Calculated properties

Formula, Symmetry, System, Functional, Remark, Result, measured
15R-zinc sulphide, -, -, PBEsol, -, enthalpy of formation -0.83 eV/atom, "ZnS (phase not stated): formation enthalpy = -201.7 kJ/mol, or -1.0451 eV/atom (298 K)"
LiPdGa2, Pm-3m, -, SCAN, doubtful: it includes the strain energy of another functional's geometry, enthalpy of formation -0.49 eV/atom, -
ordered ZnSe0.8Te0.2, "I-4m2, No. 119", under biaxial strain of -2% in the (100) plane, PBE, -, lattice constant c 28.46 Å; ρ 5.304 g/cc; mean distance to the closest neighbouring atom 2.483 Å; d_min(Te–first shell) 2.602 Å; distance from Te to its farthest first-shell neighbor 2.615 Å; strain perpendicular to the (100) plane 1.526 %, -
MgCu2TiO4, P-6m2, -, MS2, doubtful: it includes the strain energy of another functional's geometry, enthalpy of formation -1.72 eV/atom, -
NiCoB, "Fmmm, No. 69", at a pressure of 4 GPa, PBEsol, -, magnetic moment per atom 0.17 μ_B/atom, -
InPt4Gd, "F-43m, No. 216", under biaxial strain of +0.75% in the (001) plane, PBEsol, -, ρ 16.11 g/cc; mean distance to the closest neighbouring atom 2.810 Å; d_min(Gd–first shell) 3.116 Å; distance from Gd to its farthest first-shell neighbor 3.278 Å; strain perpendicular to the (001) plane -0.905 %, -
ZrSSe, -, sheet, LDA, -, theoretical band gap 0.51 eV, -
perovskite strontium cobaltite, -, NM calculation, AM05, doubtful, N(E) within ~0.4 eV of E_F 1.315 states/eV per atom, -
BiRuO3, "Pm-3m, No. 221", -, r2SCAN, -, enthalpy of formation -0.80 eV/atom, -
antiperovskite GaMn3C, -, ferromagnetically ordered, BLYP, doubtful: it includes the strain energy of another functional's geometry, enthalpy of formation -0.05 eV/atom, -
HfZr4Se10, R-3m, -, PBE, -, average volume per atom 23.7 A^3/atom, -
KGe3P3, "Pmc21, No. 26", under biaxial strain of +1.2% in the (001) plane, LDA, -, strain-induced change in total energy 1.496 meV per atom; average in-plane stress (σ_xx + σ_yy)/2 (tensile > 0) 0.886 GPa, -
B2 lithium bromide, -, -, PBE0@PBE, -, theoretical smallest valence-to-conduction band gap at the same k-point 5.593 eV, LiBr (Fm-3m): band gap = 7.9 eV
NiSc2Ba2O6, "I4mm, No. 107", -, PBE+U, -, average volume per atom 15.8 A^3/atom, -
TaTi2C2Si, P3m1, -, r2SCAN, -, theoretical band gap 0.00 eV, -
mercury(II) oxide, "F-43m, No. 216", -, MACE-MPA-0 (machine-learned potential), -, average volume per atom 18.7 A^3/atom, HgO (Imm2): volume = 16.13 Å³/atom (diffraction)